Computed values

La₄Sc₄BO₁₁ [C2/m] / r2SCAN / largest local moment: 1.11 μB / magnetisation μ_0M: 0.00 T / E(lowest non-FM order) − E(FM): -92.4 meV per magnetic atom
hollandite-type AgMn₄O₈ / r2SCAN / largest local moment: 2.40 μB / magnetisation μ_0M: 0.00 T / magnitude of the spin polarisation of the Fermi-level density of states: 0.00 % / E(lowest non-FM order) − E(FM): -15 meV per magnetic atom
KCeGeSe₄ [P2₁] / r2SCAN (remark: the magnetic order is undecided) / largest local moment: 1.02 μB / magnetisation μ_0M: 0.06 T / E(lowest non-FM order) − E(FM): 0.0 meV per magnetic atom
iron(II) oxide [I4̄m2] / r2SCAN+U / largest local moment: 3.30 μB / magnetisation μ_0M: 0.00 T / E(lowest non-FM order) − E(FM): -127 meV per magnetic atom [measured: FeO (Fm-3m): ordered moment 4.03 μB (for Fe, for the composition Fe₀.₉₉O, at 8 K, by neutron diffraction, on a powder)]
Cr₃Al [P4/mmm] / r2SCAN / largest local moment: 2.55 μB / magnetisation μ_0M: 0.64 T / magnitude of the spin polarisation of the Fermi-level density of states: 79 %
GdZnGaGe₂ [P3m1] / r2SCAN (remark: the magnetic order is undecided) / largest local moment: 7.03 μB / magnetisation μ_0M: 0.79 T / magnitude of the spin polarisation of the Fermi-level density of states: 54 % / E(lowest non-FM order) − E(FM): 1 meV per magnetic atom
GdCu₂O₄ [C2/c] / r2SCAN / largest local moment: 6.89 μB / magnetisation μ_0M: 0.00 T / E(lowest non-FM order) − E(FM): -2 meV per magnetic atom
Hg₇Cd₂₄RuTe₃₂ [P4̄3m] / r2SCAN+rVV10 / largest local moment: 2.48 μB / magnetisation μ_0M: 0.00 T / E(lowest non-FM order) − E(FM): -7 meV per magnetic atom
Fe48Sn15As [Fmm2] / r2SCAN / largest local moment: 2.79 μB / magnetisation μ_0M: 1.65 T / magnitude of the spin polarisation of the Fermi-level density of states: 37 % / E(lowest non-FM order) − E(FM): 30 meV per magnetic atom
V5Mn4Os [P4/mmm] / r2SCAN / largest local moment: 2.72 μB / magnetisation μ_0M: 0.05 T / magnitude of the spin polarisation of the Fermi-level density of states: 7 %
Sr₇Ag₈Cr(AsO₄)₈ [P1] / HSE06 (remark: the magnetic order is undecided) / largest local moment: 3.12 μB / magnetisation μ_0M: 0.06 T
MnCo₈ [I4/mmm] / r2SCAN / largest local moment: 3.47 μB / magnetisation μ_0M: 2.09 T / magnitude of the spin polarisation of the Fermi-level density of states: 52 % / E(lowest non-FM order) − E(FM): 89 meV per magnetic atom